Simulation summary

crystal	space group	case	functional	remark	result	measured
Na₃Fe₂IrAs₃	Pmmn, no. 59	-	r2SCAN meta-GGA	-	E_form -0.39 eV per atom	-
Fe₅SiB₂	I4/mcm, no. 140	-	GGA-PBEsol	-	shear modulus 106 GPa; Young's modulus 272 GPa	-
Ti₆MnGe	Pmmn, no. 59	-	r2SCAN meta-GGA	-	highest magnetic moment on any atom 0.62 μ_B; spontaneous magnetization 0.00 T; abs(P(EF)) 0.00 %; energy of the lowest non-ferromagnetic order relative to the ferromagnetic state -15 meV per magnetic atom	-
CaBe(CO₃)₂	C2/c, no. 15	-	G0W0 with the Bethe-Salpeter equation (from r²SCAN)	-	lowest direct excitonic transition energy from G₀W₀ and the Bethe–Salpeter equation 6.12 eV; calculated Eb of the optical-gap exciton 2.98 eV	-
Tl₂TeO₆	P321, no. 150	-	r²SCAN+rVV10	-	calculated density 8.78 g/cm^3; energy relative to competing phases -42 meV per atom; cohesive energy (E_coh) 3.72 eV per atom	-
Sr4CaSi2	Pnma	-	r2SCAN meta-GGA	the magnetic order is undecided	highest magnetic moment on any atom 0.12 μ_B; spontaneous magnetization 0.03 T; abs(P(EF)) 44 %	-
strontium iron tungstate	P2₁/c, no. 14	-	r²SCAN+U	-	K0 143 GPa	-
zinc oxide	Cmmm, no. 65	-	r2SCAN meta-GGA	-	atomic volume 10.6 A^3/atom	ZnO (P63mc): volume = 11.90 Å³/atom (293 K, diffraction)
(011)-oriented ScSn₂SbS₆ surface	P2₁, no. 4	-	r²SCAN+rVV10	-	specific surface energy 0.35 J m⁻²	-
Cd₃Cr₉AsS₁₅	Pm, no. 6	-	r2SCAN meta-GGA	-	atomic volume 19.2 A^3/atom	-
Ti₂MnFeRuCu	P4/nmm, no. 129	-	r2SCAN meta-GGA	-	highest magnetic moment on any atom 3.68 μ_B; spontaneous magnetization 0.05 T; abs(P(EF)) 4 %; energy of the lowest non-ferromagnetic order relative to the ferromagnetic state -150 meV per magnetic atom	-
La2Ni2Se5	Pnma	no spin	r²SCAN+rVV10	-	E_form -1.37 eV per atom	-